KPtS6I (P-31c) was studied in DFT (PBEsol), where its formation energy per atom equals 0.05 eV/atom.
Within PET-OMAD-S (machine-learned potential), TaNbN2 (Pmm2) is found to have a formation energy per atom of -1.36 eV/atom.
Within DFT (PBEsol), V2S5 (Cmmm) (remark: doubtful: it includes the strain energy of another functional's geometry) is found to have a total-energy difference E − E_I4/mmm of -94.62 meV/atom.
Within rigid-ion Morse (force field), Mg3Zn5O8 (P3m1) is found to have a V/N of 11.8 Å³ per atom.
Within PET-OMat-S (machine-learned potential), Mg2Pb (Fm-3m) is found to have a wavenumber of the lowest-lying optical phonon at the Brillouin zone centre (negative if imaginary) of 160.3 1/cm.
Within DFT (PBE), 4H-SiC (P63mc) (P = 10 GPa) is found to have a calculated lowest direct band-gap energy E_dir of 3.371 eV. When SiC (3C, F-43m) at ambient pressure is measured, the smallest direct gap is 6.0 eV (298 K).
Ni4Si3Ge (Pm) (-3.6% (010) biaxial strain, out-of-plane dimension fixed) was studied in DFT (PBE) (remark: doubtful), where its strain energy equals 35.94 meV/atom.
HfV3O8 (Cmmm) was studied in DFT (PBE), where its V/N equals 10.6 Å³ per atom.
YSc2AlN4 (P4/mmm) was studied in DFT-LDA (remark: doubtful), where its GH equals 149.0 GPa, its Hill Young's modulus EH equals 359.9 GPa, its elastic modulus C11 equals 392.1 GPa, its elastic modulus C12 equals 89.71 GPa, its elastic modulus C13 equals 114.0 GPa and its elastic modulus C33 equals 430.1 GPa.
ZrS (P4/nmm) (-1% biaxial strain in the (100) plane) was studied in DFT (PBEsol), where its average DOS within approximately ±0.2 eV of the Fermi level equals 0.582 states/eV per atom, its mean Fermi speed equals 5.834 10⁵ m/s, its strain energy equals 2.040 meV/atom and its mean biaxial stress (tension positive) equals -2.071 GPa.
Within DFT (PBEsol), ZnIn2Se4 (I-4) (biaxial ε∥ = +1.5%, (001) plane) is found to have a strain energy of 1.790 meV/atom and a mean biaxial stress (tension positive) of 0.705 GPa.
LiDySe2 (R-3m) was studied in DFT (PBEsol), where its magnetic moment per atom equals 1.25 μ_B/atom.
Within DFT (PBE), Au3CuSn4 (P-3m1) is found to have a formation energy per atom of -0.16 eV/atom.
AsTaO4 (Cmmm) was studied in DFT (PBE), where its V/N equals 12.4 Å³ per atom.
In3GaSe3S (P3m1) (biaxial ε∥ = -2%, (0001) plane) was studied in r²SCAN+D3(BJ), where its V/N equals 26.8 Å³ per atom.
NbN (P63/mmc) (using the HfN cell parameters) was studied in DFT (PBEsol), where its average DOS within approximately ±0.2 eV of the Fermi level equals 0.310 states/eV per atom.
Within TPSS, Al6N3P2As (P3m1) (using the Ga6N3P2As cell parameters) is found to have a calculated band gap Eg of 0.00 eV.
BaSrTiRuO6 (P4mm) was studied in vdW-DF2 (remark: doubtful), where its spin polarization near EF equals 10.12 % and its highest spin moment of any atom equals 0.240 Bohr magnetons.
GaAl3As3Sb (Ima2) was studied in DFT (PBEsol), where its V/N equals 24.4 Å³ per atom.
LaTaO4 (Pmn21) was studied in DFT (PBE), where its formation energy per atom equals -3.09 eV/atom.
Within PET-MAD-S 1.6 (machine-learned potential), ReMoO6 (P6/mmm) is found to have a V/N of 14.6 Å³ per atom.
A freestanding sheet of WTiMoS6 (uniaxial strain εyy = +0.5%, y in-plane and ⊥ shortest lattice vector) was studied in DFT (PBE), where its lateral strain ε_lat (in-plane) equals -0.113 %.
cubic perovskite BaNbO3 (Pm-3m) was studied in SCAN, where its V/N equals 14.1 Å³ per atom. In the lab, BaNbO3 (Pm-3m) shows a volume of 13.18 Å³/atom (diffraction).
In2AlSbAs2 (P3m1) (biaxial ε∥ = +0.8%, (0001) plane) was studied in DFT (PBEsol), where its εzz (z normal to the (0001) plane) equals -0.472 %.
Within r2SCAN meta-GGA, In2GaAl2P5 (R3m) is found to have an a-axis lattice constant of 3.988 Å, a lattice parameter c of 48.97 Å, a theoretical density of 3.753 g cm⁻³, a ⟨dNN⟩ of 2.398 Å, a d_min(Al–first shell) of 2.356 Å and a maximum first-shell Al–neighbour separation r_max of 2.415 Å.
Within DFT (PBEsol), Cu2CoAl (P-3m1) (uniaxial [0001] strain of -0.75%) is found to have a magnetic moment per atom of 0.00 μ_B/atom.
Within BLYP, VCuCl2F (C2/m) (P = 3 GPa) is found to have a magnetic moment per atom of 0.00 μ_B/atom.
SiGe3 (P63mc) was studied in DFT (PBEsol), where its calculated lowest direct band-gap energy E_dir equals 0.161 eV.
PaOBr3 (C2/m) (+1.2% shear strain between [100] and [010]) was studied in r²SCAN+D3(BJ), where its ⟨dNN⟩ equals 2.526 Å, its d_min(Pa–first shell) equals 2.182 Å and its maximum first-shell Pa–neighbour separation r_max equals 2.325 Å.
Within DFT (PBE), Fe7CoB4 (Amm2) (at 2.5 GPa) is found to have a magnetic moment per atom of 1.14 μ_B/atom.
Bi2Sb2Se3Te3 (Cm) was studied in rev-vdW-DF2, where its V/N equals 31.7 Å³ per atom.
wurtzite InAs was studied in DFT-LDA, where its wavenumber of the lowest-lying optical phonon at the Brillouin zone centre (negative if imaginary) equals 38.75 1/cm.